| Compound | Space group | System | Theory | Remark | Result | measured |
|---|---|---|---|---|---|---|
| IGZO | R3m, #160 | neutral In on the Ga site (InGa), 28-atom supercell, referenced to the pure elements | PBEsol | - | defect formation energy 1.39 eV | - |
| LuYTa2O8 | P2, #3 | neutral Ta vacancy defect (VTa) (site 2 of 2), 24-atom supercell, referenced to the pure elements | SevenNet-l3i5 (machine-learned potential) | - | defect formation energy 15.07 eV | - |
| ScInSiGeO7 | P1 | neutral H interstitial, 33-atom cell | PBEsol | - | computed largest energy gap near the Fermi level 3.104 eV; computed energy separation between the highest filled and lowest empty states 0.000 eV | - |
| Co3Cu | Pm-3m | (111) surface, 6.1 Å film | PW91 | doubtful: it includes the strain energy of another functional's geometry | surface energy per unit area 1.81 J m-2 | - |
| GeSiC2 | P-4m2, #115 | In substituting for Ge (InGe), site fraction 1/8 | r2SCAN | doubtful | net spin magnetic moment per cell 0.357 μB; highest spin magnetic moment among all atomic sites 0.030 μB | - |
| W2Mo2SSe7 | P3m1, #156 | neutral S self-interstitial (S_i), 36-atom supercell, referenced to the pure elements | MACE-MPA-0 (machine-learned potential) | doubtful: it includes the strain energy of another functional's geometry | defect formation energy 3.01 eV | - |
| B1 tantalum carbide | - | - | PBE | - | near-Fermi-level density of states (DOS, window half-width ≈ 0.4 eV) 0.308 states/eV per atom | - |
| TaMoS4 | Cm, #8 | ultrathin sheet, 2 ML | rev-vdW-DF2 | - | near-Fermi-level density of states (DOS, window half-width ≈ 0.2 eV) 0.467 states/eV per atom | - |
| MgZn5O6 | R3, #146 | Mn substituting for Zn (MnZn) (site 2 of 3), site fraction 1/10 | PBE | - | lattice parameter a 5.708 Å; c-axis length 15.89 Å; mean dopant–neighbour distance over the 4 closest atoms 2.050 Å; ΔV/V (per-atom volumes) 0.739 % | - |
| MgZnO2 | P4/mmm, #123 | - | PBEsol | - | bulk modulus 177 GPa | - |
| TiNiGe2 | Pmn21 | (100) surface, 3.9 Å film | PBEsol | - | surface energy per unit area 1.26 J m-2 | - |
| Al2Cu | P-3m1, #164 | - | PBEsol | - | lattice parameter a 2.843 Å; c-axis length 6.159 Å | - |
| AlInP2 | P-4m2, #115 | - | HSE06@PBE | - | computed VBM–CBM gap 2.26 eV | In0.5Al0.5P (zincblende random alloy, F-43m): smallest direct gap = 2.6 eV (film, low-temperature optical absorption) |
| Pt3Se4Te2 | P3m1 | - | PBE+D3(BJ) | - | mean atomic volume 21.0 Å³/atom | - |
| WN | P63/mmc | Sn substituting for W (site 1 of 2), 1 in 16 | r²SCAN+rVV10 | doubtful: it includes the strain energy of another functional's geometry | ΔE_sub 3.87 eV | - |
| MnZnCl4 | C2/m, #12 | - | rVV10 | - | lowest q = 0 optical phonon frequency ν_opt (minus sign if imaginary) 63.94 cm⁻¹ | - |